We ran HSE06 hybrid DFT on ordered CuZn<sub>0.5</sub>Hg<sub>1.5</sub>BSe<sub>4</sub> (space group C2) and found that its computed bandgap energy is 0.95 eV. When a (10-10)-oriented surface of In<sub>4</sub>Ag<sub>2</sub>PdBa (space group R-3m) (thickness t = 6.7 Å) is calculated with HSEsol, the computed bandgap energy is 0.00 eV. We ran PBE0-1/3+SOC on Ba5SrO6 (space group C2/m) and found that its computed bandgap energy is 4.85 eV. We ran vdW-DF3-opt2 on a (1 1 0)-oriented surface of BiSrF<sub>5</sub> (space group C2/c) (thickness t = 8.4 Å) and found that its computed bandgap energy is 5.01 eV. When Y3AlInN5 (space group Imm2) is calculated with LAK, the computed bandgap energy is 1.58 eV. We ran HSE06 hybrid DFT on Ir<sub>3</sub>Nb (space group P6<sub>3</sub>/mmc) and found that its computed bandgap energy is 0.00 eV. We ran HSE12s on Co<sub>2</sub>MnGe (space group I4/mmm) and found that its computed bandgap energy is 0.00 eV. Measurements on Co2MnGe (L21 Heusler, Fm-3m) find a band gap of 0 eV (metallic, no gap). When a (0 1 0)-oriented surface of In<sub>3</sub>Rh<sub>2</sub>La<sub>3</sub> (space group C2/m) (thickness t = 4.8 Å) is calculated with HSEsol, the computed bandgap energy is 0.00 eV.